Calculated properties

Compound, Symmetry, Method, Magnetization M [Bohr magnetons per atom], expt.
FePt6Cu, #139, DFT-r2SCAN, 0.00, "FePt6Cu (alloy, Pm-3m): saturation moment per atom 0.5125 μB (5 K, SQUID magnetization at 5 T)"